DFT results

Within optB88-vdW, GeSn4C5 (space group R3m) is found to have a computed bandgap of 0.00 eV.
NaSr2LaTi4O12 (space group P-42m) (-0.8% biaxial strain in the (001) plane) was studied in r2SCAN+D3(BJ), where its computed bandgap equals 2.33 eV.
Within SCAN, Co2Ni2SiGe (space group Pm) is found to have a computed bandgap of 0.00 eV.
Within PBE0, Be3 Mg1 O4 (space group No. 121) is found to have a computed bandgap of 8.46 eV.
ordered Mg₀.₅Zn₀.₅O (space group No. 115) (-0.75% biaxial strain parallel to (001)) was studied in PBE, where its computed bandgap equals 1.89 eV. Experimentally, Mg0.5Zn0.5O (alloy, P63mc) has a band gap of 4.5 eV (film).
Ag2 Ta1 (space group No. 139) (at 9 GPa) was studied in AM05, where its computed bandgap equals 0.00 eV.
GeBi2SeTe3 (space group Imm2) was studied in LDA, where its computed bandgap equals 0.00 eV.
Within PBE0@PBE, Al3InN4 (space group Pm-3m) is found to have a computed bandgap of 4.04 eV.